{"formula": "MoO3", "case": "sheet, +2.4% biaxial strain in its plane", "xc": "DFT-PBE", "computed smallest direct gap [eV]": 2.913}
{"formula": "TiSSe", "case": "free-standing 2D crystal", "xc": "HSEsol", "computed smallest direct gap [eV]": 1.633}
{"formula": "BiSbTe3", "sg": "R3m", "case": "+3% shear strain between [11-20] and [1-100]", "xc": "GLLB-SC", "computed smallest direct gap [eV]": 0.212}
{"formula": "14H-carborundum", "sg": "P3m1", "xc": "HSE06@PBE", "computed smallest direct gap [eV]": 3.954, "experiment": "SiC (cubic, F-43m): smallest direct gap 6.0 eV (300 K)"}
{"formula": "GeCO4", "sg": "F-43m", "xc": "hybrid DFT (HSE06)", "computed smallest direct gap [eV]": 4.922}
{"formula": "wurtzite zinc monoxide", "sg": "P6_3mc", "xc": "GW (G₀W₀@LDA)", "computed smallest direct gap [eV]": 2.397, "experiment": "band gap 3.3 eV (298 K)"}
{"formula": "spinel zinc indate", "case": "-0.5% (001) biaxial strain", "xc": "HSE06@PBE", "computed smallest direct gap [eV]": 2.662}
{"formula": "HfZr3O8", "sg": "P-4m2", "xc": "vdW-DF", "computed smallest direct gap [eV]": 4.019}
{"formula": "Hf3Ge3Si6N16", "sg": "P1", "xc": "DFT-PBEsol", "computed smallest direct gap [eV]": 2.909}
{"formula": "titanium(IV) oxide", "sg": "P4_2/nmc", "case": "cell parameters taken from ZrO2", "xc": "GW (G₀W₀@PBE)", "computed smallest direct gap [eV]": 3.111, "experiment": "unstrained TiO2 (anatase, I41/amd): smallest direct gap 3.98 eV (experiment quoted from earlier work)"}
{"formula": "MgCdZn2O4", "sg": "Amm2", "case": "under uniaxial strain of +2% in the [100] direction, other dimensions fixed", "xc": "DFT-PBE", "computed smallest direct gap [eV]": 0.754}
{"formula": "Cd2HgZnS4", "sg": "P3m1", "xc": "GW (G₀W₀@PBE)", "computed smallest direct gap [eV]": 1.206}